Computed values

1T-vanadium(IV) sulfide (external pressure of 3 GPa) was studied in rev-vdW-DF2, where its average DOS within approximately ±0.2 eV of the Fermi level equals 0.694 states/eV per atom and its ⟨vF⟩ equals 3.375 10⁵ m/s.

PbCd2SeTe2 (space group I4/mmm) (on the lattice of PbGe2SeTe2) was studied in LDA, where its average DOS within approximately ±0.2 eV of the Fermi level equals 0.320 states/eV per atom.

In₂BiSe (space group P4/mmm, tetragonal) was studied in optB86b-vdW, where its average DOS within approximately ±0.2 eV of the Fermi level equals 0.385 states/eV per atom and its ⟨vF⟩ equals 9.041 10⁵ m/s.

DyCu₂Si₂ (space group I4/mmm, tetragonal) (under uniaxial strain of +1% in the [001] direction) was studied in PBEsol+SOC (remark: doubtful: the cells may be in different spin or electronic states, so their differences needn't come from the stated change), where its average DOS within approximately ±0.2 eV of the Fermi level equals 1.575 states/eV per atom and its maximum absolute local orbital moment equals 2.758 Bohr magnetons.

Within WC, LaZrPd₆ (space group P4/mmm, tetragonal) (under uniaxial strain of +0.75% in the [100] direction) is found to have an average DOS within approximately ±0.2 eV of the Fermi level of 0.186 states/eV per atom.

Ag₄InSn₂Sb (space group Pmm2, orthorhombic) was studied in HSE06, where its average DOS within approximately ±0.2 eV of the Fermi level equals 0.351 states/eV per atom.

Within PBEsol, Pt2Ge3 (space group P-3m1) is found to have an average DOS within approximately ±0.2 eV of the Fermi level of 0.468 states/eV per atom.

MnPt3Ni4 (space group P4/mmm) (+1% biaxial strain in the (001) plane) was studied in r2SCAN (remark: not the ground state), where its average DOS within approximately ±0.2 eV of the Fermi level equals 0.798 states/eV per atom, its degree of spin polarisation around EF equals -58.45 % and its largest on-site spin moment equals 3.777 Bohr magnetons.

NiAs-type IrSb was studied in PBEsol, where its average DOS within approximately ±0.2 eV of the Fermi level equals 0.474 states/eV per atom, its ⟨vF⟩ equals 7.489 10⁵ m/s, its modulus of rigidity (Hill average) equals 65.59 GPa, its Young's modulus (Voigt–Reuss–Hill average) equals 175.7 GPa, its elastic tensor component C11 equals 246.3 GPa and its elastic tensor component C12 equals 160.3 GPa.

Experiment gives MnB2 (P6/mmm) an ordered moment of 2.6 μB (powder, for Mn, neutron diffraction). AlB2-type manganese diboride was studied in TM (remark: not the ground state), where its average DOS within approximately ±0.2 eV of the Fermi level equals 0.283 states/eV per atom, its ⟨vF⟩ equals 5.256 10⁵ m/s, its degree of spin polarisation around EF equals 2.89 % and its largest on-site spin moment equals 1.802 Bohr magnetons.

TiPt₂Al (space group P4/mmm, tetragonal) ((001)-plane biaxial strain: -3%) was studied in vdW-DF3-opt2, where its average DOS within approximately ±0.2 eV of the Fermi level equals 0.535 states/eV per atom, its ⟨vF⟩ equals 4.435 10⁵ m/s and its half-trace of the in-plane stress tensor (compression negative) equals -7.152 GPa.

Nb₅Ta (space group P-62m, hexagonal) (at the lattice parameters of Hf₅Ta) was studied in r2SCAN-L, where its average DOS within approximately ±0.2 eV of the Fermi level equals 1.829 states/eV per atom.

Within HSEsol, CoNiPt₂ (space group P-1, triclinic) is found to have an average DOS within approximately ±0.2 eV of the Fermi level of 0.266 states/eV per atom, a degree of spin polarisation around EF of -10.40 % and a largest on-site spin moment of 2.306 Bohr magnetons.

Within LDA, Y₃O₂ (space group R-3m, rhombohedral) (remark: doubtful: the average over energy may be far from the value at the Fermi level itself, and can even change the other way) is found to have an average DOS within approximately ±0.2 eV of the Fermi level of 0.810 states/eV per atom.

ZnV₂Se₄ (space group C2/m, monoclinic) was studied in r2SCAN, where its average DOS within approximately ±0.2 eV of the Fermi level equals 0.443 states/eV per atom.

WCo₅ (space group Cmmm, orthorhombic) was studied in BLYP, where its average DOS within approximately ±0.2 eV of the Fermi level equals 1.271 states/eV per atom, its degree of spin polarisation around EF equals -24.96 % and its largest on-site spin moment equals 0.941 Bohr magnetons.